First-principles data

| formula | space group | case | theory | average volume per atom [Å3/atom] | observed |
|---|---|---|---|---|---|
| SiC | Imm2 | -4.5% biaxial strain in the (001) plane | DFT-PBE | 10.3 | unstrained SiC (24-layer polytype, R3m): volume 10.37 Å³/atom (diffraction) |
| In3SbAs2 | P3m1 | - | DFT-PBE | 31.6 | - |